Computed values

InCuGeS3 (space group Ama2) by r2SCAN → formation enthalpy -0.4 eV per atom
ScCa2TaO6 (space group P4/mmm) by MACE-MPA-0 (machine-learned potential) → formation enthalpy -3.2 eV per atom
NiPt2Cu3 (space group Pmmm) by SevenNet-l3i5 (machine-learned potential) → formation enthalpy -0.1 eV per atom
MgCd2HgS4 (space group P3m1) by LDA → formation enthalpy -0.8 eV per atom
YIrFeB2 (space group I-4m2) by RPA@PBEsol (remark: doubtful: it includes the strain energy of another functional's geometry) → formation enthalpy -0.5 eV per atom
Ca4Ir2PdPtN4 (space group Fmmm) by r2SCAN → formation enthalpy -0.8 eV per atom
Hf3TaFe4 (space group P4/mmm) by HSE06 (remark: doubtful: it includes the strain energy of another functional's geometry) → formation enthalpy 0.1 eV per atom
Rb2SnBrI3 (space group I4mm) by LDA (remark: doubtful: it includes the strain energy of another functional's geometry) → formation enthalpy -1.3 eV per atom
Sb2AsBi (space group I-42d) by r2SCAN → formation enthalpy 0.2 eV per atom
BaRu2GeP (space group I4mm) by r2SCAN → formation enthalpy -0.8 eV per atom
xenotime erbium(III) phosphate by MACE-MPA-0 (machine-learned potential) → formation enthalpy -3.2 eV per atom; vs observed: formation enthalpy -1985 kJ/mol (powder, 298 K, oxide-melt drop solution calorimetry)
Ti4FeAu (space group P4/mmm) by RPA@r2SCAN → formation enthalpy -0.3 eV per atom